DFT results

Formula & Space group & Case & measured & Functional & Remark & Result \\
\hline
AlB$_3$P$_4$ & P$\bar{4}$3m & - & - & r²SCAN & doubtful & average high-frequency dielectric constant 9.142; orientationally averaged refractive index in the long-wavelength limit 3.023 \\
In$_3$GaTe$_2$Se$_2$ & Cm & nanosheet, 2 ML & - & PBE+D3(BJ) & - & cleavage energy E$_{cl}$ 0.29 J/m^2 \\
r-boron nitride & R3m & - & BN (hexagonal (h-BN), P63/mmc): smallest direct gap = 6.4 eV (film, 300 K, photocurrent spectroscopy) & HSE06@PBE & - & calculated min. direct gap 6.128 eV \\
(010) Al$_4$As$_3$F$_3$ surface & Cm & 7.9 Å thin film & - & GGA-PBE & - & surface formation energy 0.46 J/m^2 \\
P & - & Sb substituting for P in a sheet, 12.5% Sb & - & revTPSS & doubtful & valence band maximum below the vacuum level 6.06 eV \\
Cs2O & R-3m & (11-20) surface, 6.4 Å film & - & AM05 & - & surface formation energy 0.24 J/m^2 \\
Cu$_2$In$_2$S$_3$Se & C2 & neutral missing sulfur atom (VS) (site 1 of 2), 32-site supercell, all Δμ = 0 relative to the elemental phases & - & r2SCAN+D3(BJ)+SOC & doubtful: it includes the strain energy of another functional's geometry & formation energy 2.36 eV \\
B2 CoAl & Pm-3m & - & - & GGA-PBEsol & - & density of states N(E) averaged over approximately E$_F$ ± 0.2 eV 0.440 states/eV per atom \\
CdZnSe$_2$ & P3m1 & - & CdZnSe2 (alloy, F-43m): band gap = 2.1 eV (experimental value quoted from Adachi's 2009 compilation) & PW91 & - & calculated min. direct gap 0.725 eV \\
(100) Sr$_2$MgB$_2$O$_6$ surface & C2/m & 8.0 Å thin film & - & GGA-PBEsol & doubtful: it includes the strain energy of another functional's geometry & surface formation energy 0.97 J/m^2 \\
Ni2Ge & P63/mmc & Cd substituting for Ge, 16.7% Cd & - & SCAN & - & density of states N(E) averaged over approximately E$_F$ ± 0.4 eV 0.591 states/eV per atom \\
(110) chalcopyrite AIS surface & - & 4.1 Å thin film & bulk AgInS2 (chalcopyrite, I-42d): band gap = 1.87 eV (300 K) & HSE06@PBE & - & calculated min. direct gap 3.031 eV \\
calcium nitride bromide & R$\bar{3}$m & neutral missing nitrogen atom (VN), biaxial ε$_∥$ = +2.25%, (0001) plane in the ordered lattice's basis, cell size 28 atoms, μ$_i$ at pure-element values & - & GGA-PBEsol & - & formation energy 3.56 eV \\
(100) In$_5$PAs$_4$ surface & I$\bar{4}$m2 & 4.3 Å thin film & - & r²SCAN & - & calculated min. direct gap 1.754 eV \\
WGeSi & I4mm & substitutional antimony impurity at the silicon site (SbSi), 1-in-9 replacement & - & r²SCAN & - & density of states N(E) averaged over approximately E$_F$ ± 0.4 eV 0.186 states/eV per atom \\
(11$\bar{2}$0) sodium lutetium sulfide surface & R$\bar{3}$m & 7.7 Å thin film & - & SevenNet-0 (machine-learned potential) & - & surface formation energy 0.81 J/m^2 \\
Ag3Al4 & I4/mmm & - & - & GGA-PBEsol & doubtful & density of states N(E) averaged over approximately E$_F$ ± 0.4 eV 0.303 states/eV per atom \\
(100) tantalum tetratelluride surface & P4/mcc & 19.8 Å thin film & - & DFT-LDA & doubtful: it includes the strain energy of another functional's geometry & surface formation energy 0.27 J/m^2 \\
HfTa$_2$C$_3$ & - & (001)-cut slab, ≈10-Å-thick layer, film plane {110} in the underlying cubic frame & - & r²SCAN & - & density of states N(E) averaged over approximately E$_F$ ± 0.2 eV 0.342 states/eV per atom \\
CeTe & - & (001) film, about 12 Å thick & - & GGA-PBEsol & - & electron work function 3.12 eV \\
HfPtSi & Pnma & (001) surface, 11.3 Å film & - & GGA-PBEsol & - & surface formation energy 2.62 J/m^2 \\
Ga$_4$As$_3$P & P$\bar{4}$3m & - & Ga4As3P (alloy, F-43m): band gap = 1.72 eV (film, photoluminescence) & PBE0@PBE & - & calculated maximum gap around the Fermi energy 2.253 eV; calculated electronic gap between occupied and empty levels 2.253 eV \\
(001) silver diphosphide surface & P2$_1$/c & 7.2 Å thin film & - & PBE+D3 & - & valence band maximum below the vacuum level 5.12 eV \\
α-silicon nitride & P31c & substitutional sulfur impurity at the nitrogen site (SN) (site 4 of 4), 1-in-16 replacement & - & r²SCAN & - & total magnetic moment per cell 1 μB; maximum site-projected spin moment 0.051 μB \\